{"compound": "K2CaTa2O7", "space_group": "I4/mmm", "method": "LDA", "bulk elastic modulus [GPa]": 122}
{"compound": "C6Br6", "space_group": "P21/c", "method": "rVV10", "bulk elastic modulus [GPa]": 17, "experiment": "bulk modulus 9.1 GPa (experimental value quoted from Vaidya and Kennedy 1971)"}
{"compound": "InAlW2O8", "space_group": "P-3m1", "method": "PBEsol", "bulk elastic modulus [GPa]": 45}
{"compound": "Li2HAsS4", "space_group": "P1", "method": "MACE-MPA-0 (machine-learned potential)", "bulk elastic modulus [GPa]": 17}